Computed values

Within r2SCAN+D4, BaH2 [Pnma] is found to have an E_f of -0.68 eV/atom. When it is measured, the formation enthalpy is -40.9 kcal/mol, or -0.591 eV/atom (distorted PbCl2 type).

Within MS2, calcite-type vanadium borate is found to have an E_f of -2.54 eV/atom.

PbCrO4 [P21/c] was studied in r2SCAN+D3 (remark: D3 may have made this false), where its E_f equals -1.79 eV/atom. In the lab, PbCrO4 (P21/c) shows a formation enthalpy of -930.9 kJ/mol, or -1.608 eV/atom (298.15 K).

Within vdW-DF2, Heusler Co2TiSn [Fm-3m] is found to have an E_f of -0.21 eV/atom. In experiments on Co2TiSn (Fm-3m), the formation enthalpy is -154 kJ/mol (powder, 298 K, high-temperature direct synthesis calorimetry).

Within OFR2, Bi2Mg2Ca [P-3m1] is found to have an E_f of -0.62 eV/atom.

Within r2SCAN+rVV10, mixed-valence perovskite AuCsCl3 is found to have an E_f of -1.32 eV/atom.

tetragonal bismuth oxide bromide [P4/nmm] was studied in PBEsol, where its E_f equals -1.18 eV/atom. Experimentally, it has a formation enthalpy of -297 kJ/mol, or -1.03 eV/atom.

CaCl2-type CaBr2 [Pnnm] was studied in BEEF-vdW, where its E_f equals -2.12 eV/atom. In experiments on it, the formation enthalpy is -682.8 kJ/mol.

blue gold (In2Au) was studied in LDA, where its E_f equals -0.27 eV/atom. In experiments on In2Au (Fm-3m), the formation enthalpy is -18 kcal/mol (298.15 K).

Within r2SCAN+rVV10, corrected for spin-orbit coupling, double perovskite TaAlCa2O6 is found to have an E_f of -3.43 eV/atom.

Within rVV10, monoclinic potassium hexafluoroyttrate is found to have an E_f of -3.48 eV/atom.

Within RPBE, GaTb4SbS9 [Aea2] is found to have an E_f of -1.48 eV/atom.